HSE gives a substitutional Co impurity at the Cu site in wurtzite-stannite Cu2HgSiSe4 (1-in-8 replacement) (remark: doubtful) a calculated maximum bandgap in the neighbourhood of the Fermi energy of 0.636 eV.
GW (G0W0 from r2SCAN) predicts that Na substituting for Rb in RbKS (Pnma) (1 in 8) has a calculated maximum bandgap in the neighbourhood of the Fermi energy of 3.900 eV and a calculated energy gap between occupied and unoccupied states of 3.900 eV.
PBE0 gives a substitutional Bi impurity at the Sn site in BaHgSnS4 (Ama2) (1-in-4 replacement) (remark: doubtful) a calculated maximum bandgap in the neighbourhood of the Fermi energy of 1.550 eV. When undoped BaHgSnS4 (Ama2) is measured, the band gap is 2.77 eV (powder).
HSE predicts that a neutral In monovacancy in InAl3P3Sb (R3m) (32-atom supercell) (remark: doubtful: the moment doesn't fit the electron count, so bands are partly filled on this k-mesh) has a calculated maximum bandgap in the neighbourhood of the Fermi energy of 0.789 eV, a calculated energy gap between occupied and unoccupied states of 0.000 eV, a total spin magnetic moment of the cell of 2 μ_B and a max. atomic spin moment m_s of 0.246 μ_B.
DD-RSH-CAM predicts that Al4CN2O (I-42m) has a calculated maximum bandgap in the neighbourhood of the Fermi energy of 3.796 eV and a calculated energy gap between occupied and unoccupied states of 3.796 eV.
GGA-PBEsol predicts that K2CdGeO4 (I-4) has a calculated maximum bandgap in the neighbourhood of the Fermi energy of 2.407 eV and a calculated energy gap between occupied and unoccupied states of 2.407 eV.
HSE gives a substitutional I impurity at the Br site in rock salt AgBr (Fm-3m) (1-in-16 replacement) a calculated maximum bandgap in the neighbourhood of the Fermi energy of 1.962 eV and a calculated energy gap between occupied and unoccupied states of 1.962 eV. Experiment gives undoped AgBr (Fm-3m) a band gap of 2.6 eV (optical excitation energy).
r2SCAN+rVV10 gives Sn substituting for Si (site 5 of 5) in CaSi2O5 (P-1) (1 in 8) a calculated maximum bandgap in the neighbourhood of the Fermi energy of 4.337 eV and a calculated energy gap between occupied and unoccupied states of 4.337 eV.